PBE0@PBE run on orthorhombic Bi2O3 (bismuth oxide) in Fdd2 finished: calculated Eg (direct) = 3.647 eV [measured: Bi2O3 (β, tetragonal, P-421c): band gap = 2.58 eV]
r2SCAN run on tetragonal ordered GaSb0.5As0.5 in P-4m2 finished: calculated Eg (direct) = 0.674 eV [measured: GaSb0.5As0.5 (alloy, F-43m): band gap = 0.81 eV]
PBEsol run on tetragonal NaLaTi2O6 (sodium lanthanum titanium oxide) in P4/mmm, +1.8% [100]/[001] shear strain finished: calculated Eg (direct) = 2.114 eV
HSE06@PBE run on Na4Au2SbAs in Amm2 finished: calculated Eg (direct) = 0.761 eV
PBE run on cubic CsPbF3, ε_biax = -2% in the (001) plane finished: calculated Eg (direct) = 2.640 eV
GW (G₀W₀@PBE) run on orthorhombic Ga2S3 (gallium sulfide) in Imm2, P = 6 GPa finished: calculated Eg (direct) = 2.613 eV [measured: Ga2S3 (Cc) at ambient pressure: band gap = 3.2 eV]
PBE run on orthorhombic Pb2HfSnO6 (lead hafnium tin oxide) in Pmm2, ε_biax = -1% in the (010) plane finished: calculated Eg (direct) = 2.769 eV
HSE06@PBE run on monoclinic PbTeO3 in P21/m, -1% strain applied along the [010] axis finished: calculated Eg (direct) = 3.473 eV
HSE06@PBE run on AlN (aluminum nitride) finished: calculated Eg (direct) = 5.722 eV [measured: band gap = 6.1 eV (wurtzite, single crystal, 1.7 K, optical reflectance plus estimated exciton binding energy)]
PBEsol run on ZnTe in P63mc finished: calculated Eg (direct) = 1.252 eV [measured: ZnTe (F-43m): band gap = 2.26 eV (bulk)]
HSE03 run on tetragonal Sc2InN3 (scandium indium nitride) in I4/mmm, ε_biax = -1.5% in the (001) plane finished: calculated Eg (direct) = 1.409 eV
PBE run on Na4AuCuP2 in C2/m, +1.5% biaxial strain in the (100) plane finished: calculated Eg (direct) = 0.542 eV
PBE run on SnSe (tin selenide), two-dimensional crystal, isotropic in-plane strain of +1% finished: calculated Eg (direct) = 0.847 eV
r²SCAN+rVV10 run on rhombohedral MgAl2HfO6 (magnesium aluminum hafnium oxide) in R32 finished: calculated Eg (direct) = 4.523 eV
HSE06@PBE run on wurtzite MgTe in P63mc finished: calculated Eg (direct) = 3.276 eV [measured: band gap = 3.49 eV (β, wurtzite, direct)]
SCAN run on trigonal ordered W0.5Mo0.5S2 in P-3m1 finished: calculated Eg (direct) = 1.601 eV [measured: W0.5Mo0.5S2 (alloy, P63/mmc): smallest direct gap = 1.85 eV (photoluminescence)]